crystal	symmetry	system	theory	remark	result	lab value
4H-SnS2	-	-	r2SCAN+D3(BJ)	-	calculated bandgap energy 1.60 eV	band gap = 2.22 eV (4-layer polytype, optical absorption)
SnSi4C5	R3m	-	DFT (LDA)	-	average volume per atom 11.1 Å3/atom	-
ZrBaO3	I4/mcm	-	DFT-PBE	-	average volume per atom 15.2 Å3/atom	ZrBaO3 (Pm-3m): volume = 14.73 Å³/atom (diffraction)
CuPt2Co	P2/m	-	DFT-PBE	-	density of electronic states g(E) within roughly 0.2 eV on either side of the Fermi level 1.155 states/eV per atom; average Fermi velocity 2.958 10⁵ m/s; near-EF spin polarization -66.11 %; largest local spin magnetic moment μ_spin 1.884 μB	-
NiIrSi2	Pmn21	biaxially strained by -3% in the (001) plane	DFT-PBE	-	a-axis lattice constant 3.372 Å; length of lattice vector b 5.108 Å; c lattice constant 6.100 Å; volumetric mass density 9.706 g/cm³; mean NN distance 2.352 Å; minimum distance from Si to its nearest neighbors 2.342 Å	-
HfZrO4	Pmmn	-	DFT (LDA)	-	average volume per atom 10.7 Å3/atom	-
ScLaO3	P3m1	-	DFT-PBEsol	doubtful	mean NN distance 2.180 Å; mean bond length between the Sc site and its 4 nearest neighbours 2.098 Å	-
Ta2S5	I4/mmm	-	PET-MAD-S 1.6 (machine-learned potential)	-	average volume per atom 33.8 Å3/atom	-
zinc-blende SnC	F-43m	-	HSE03	-	calculated bandgap energy 1.46 eV	-
BiAsO4	Cmmm	-	DFT-r2SCAN	doubtful: it includes the strain energy of another functional's geometry	formation energy per atom -1.13 eV/atom	BiAsO4 (phase not stated): formation enthalpy = -795.21 kJ/mol (298.15 K)
alpha-GeTe	R3m	-0.5% biaxial strain in the (11-20) plane	DFT-PBEsol	-	energy relative to the unstrained structure 0.473 meV atom⁻¹; direction-averaged in-plane stress σip (positive for tension) -0.515 GPa	-
Al2GaP2As	Cm	-	DFT-PBE	-	minimum distance from Ga to its nearest neighbors 2.387 Å; distance from Ga to its farthest first-shell neighbor 2.461 Å	-
Cd2Be2Se3Te	P3m1	-	DFT-PBEsol	-	volumetric mass density 5.322 g/cm³; mean NN distance 2.384 Å; a-axis lattice constant 4.021 Å; c lattice constant 13.54 Å; mean bond length between the Be site and its 4 nearest neighbours 2.380 Å	-
CuPt-ordered InGaP2	R3m	+1% uniaxial strain along [0001]	GLLB-SC	-	hole effective mass mh* harmonically averaged over directions 0.216 m0	-
YTe	P-6m2	-	DFT-PBE	-	density of electronic states g(E) within roughly 0.2 eV on either side of the Fermi level 1.352 states/eV per atom; average Fermi velocity 2.675 10⁵ m/s	-
TaCrO4	I41md	biaxially strained by +2% in the (001) plane	DFT-PBEsol	-	largest local spin magnetic moment μ_spin 2.743 μB; energy relative to the unstrained structure 9.765 meV atom⁻¹; direction-averaged in-plane stress σip (positive for tension) 7.457 GPa	-
TiCsICl2	P4/mmm	-2.25% [100] uniaxial strain, lateral dimensions fixed	DFT-PBEsol	-	density of electronic states g(E) within roughly 0.2 eV on either side of the Fermi level 0.706 states/eV per atom; near-EF spin polarization 99.97 %; largest local spin magnetic moment μ_spin 1.547 μB; energy relative to the unstrained structure 2.856 meV atom⁻¹; uniaxial stress (+ tensile, − compressive) -1.407 GPa	-
MgScGaO4	R3m	+3% biaxial strain in the (0001) plane, other dimensions held	DFT-PBEsol	-	conduction-band effective mass 0.39 m0	-
Al6GaBAs8	P-42m	-	DFT-PBE	-	conduction-band effective mass 0.17 m0	-
GaAgSSe	Cc	-	DFT-PBE	-	calculated bandgap energy 0.69 eV	GaAgSSe (alloy, I-42d): band gap = 2.33 eV (nanostructure, UV-vis absorption edge extrapolation)
α-Mg3Sb2	-	-0.8% uniaxial strain parallel to [0001]	DFT-PBEsol	-	lowest ω_opt(Γ) (< 0 if imaginary) 75.41 cm^-1	-
AlPtW3Nb3	R3	-	PW91	-	average volume per atom 16.7 Å3/atom	-
Y2In2AlN5	R-3m	+1% biaxial strain in the (0001) plane	DFT-PBEsol	-	average volume per atom 12.6 Å3/atom	-
Ga3Al2As4Sb	R3m	-0.8% biaxial strain in the (0001) plane	GFN1-xTB (tight binding)	-	energy relative to the unstrained structure 1.147 meV atom⁻¹; direction-averaged in-plane stress σip (positive for tension) -0.973 GPa	-